1. AlIn3P2As2 [Amm2], uniaxial strain ε = +1% along [001]: DFT (r2SCAN) strain energy per atom 0.501 meV per atom, uniaxial stress σ (positive in tension) 0.633 GPa
2. Sn2GeSSe5 [P3m1]: r2SCAN50 computed energy band gap 2.62 eV
3. YNiAuZn [R3m], on the lattice of YNiCuZn: DFT (r2SCAN) DOS within ~0.2 eV of E_F 0.512 states/eV per atom, mean carrier speed at the Fermi energy 5.591 10⁵ m/s
4. Y2PtAu [P4/mmm]: WC E_form -1.04 eV per atom
5. Ta4NbTiC6 [C2/m]: PET-OMAD-S (machine-learned potential) bulk modulus 289 GPa
6. α-beryllium sulfate, at 4.5 GPa: DFT (PBEsol) average volume per atom 10.5 Å³ per atom [measured: BeSO4 (I-4) at ambient pressure: volume 11.59 Å³/atom (diffraction)]
7. monoclinic copper germanium sulfide, +0.5% (010) biaxial strain: DFT (PBEsol) strain energy per atom 0.430 meV per atom, average in-plane stress (tensile positive) 0.766 GPa
8. CsCl-type InPd: mBEEF DOS within ~0.2 eV of E_F 0.307 states/eV per atom, mean carrier speed at the Fermi energy 11.21 10⁵ m/s
9. V2CSn [R-3m]: DFT (PBEsol) Debye temperature (elastic) 364.6 K
10. TiTaSi2P2 [P4mm]: PET-OMAD-S (machine-learned potential) E_form -0.78 eV per atom
11. InZnNiTi [F-43m]: optB88-vdW DOS within ~0.2 eV of E_F 0.550 states/eV per atom, mean carrier speed at the Fermi energy 3.703 10⁵ m/s
12. Nb2S5 [C2/m]: hybrid DFT (HSE06) (remark: doubtful: it includes the strain energy of another functional's geometry) E_form -0.71 eV per atom
13. SrAlInSnO6 [R3], +1% biaxial strain in the (11-20) plane: PET-OMat-S (machine-learned potential) average volume per atom 15.1 Å³ per atom
14. AlAg5 [P4/mmm], at 3 GPa: DFT (r2SCAN) lowest q = 0 optical phonon frequency ν_opt (minus sign if imaginary) 59.08 cm-1
15. MgHg4S4Se [R3m], +1.6% biaxial strain in the (0001) plane: CHGNet 0.3.0 (machine-learned potential) lowest q = 0 optical phonon frequency ν_opt (minus sign if imaginary) 15.22 cm-1
16. Mo3TaTi2 [Cmmm]: r2SCAN+SOC DOS within ~0.2 eV of E_F 1.456 states/eV per atom
17. β1-trinickel silicide, +2.25% shear, axes [110] and [001]: WC lowest q = 0 optical phonon frequency ν_opt (minus sign if imaginary) 203.7 cm-1
18. ZnMg3Se2Te2 [Amm2]: PET-OMAD-S (machine-learned potential) average volume per atom 28.4 Å³ per atom
19. Zn3Mg3S2Se2Te2 [P1]: DFT-LDA (remark: doubtful: it includes the strain energy of another functional's geometry) E_form -0.86 eV per atom
20. YCuSSe [P3m1]: HSE03 computed energy band gap 2.03 eV
21. SnZnAg2Ba [Imm2]: DFT (PBEsol) E_form -0.31 eV per atom
22. TaWZr2C4 [Pmm2]: hybrid DFT (HSE06) (remark: doubtful: it includes the strain energy of another functional's geometry) E_form -0.12 eV per atom
23. NbMo2CN2 [Amm2]: DFT-LDA DOS within ~0.2 eV of E_F 0.333 states/eV per atom
24. Al2GaNAs2 [Cm]: hybrid DFT (HSE06) computed energy band gap 0.00 eV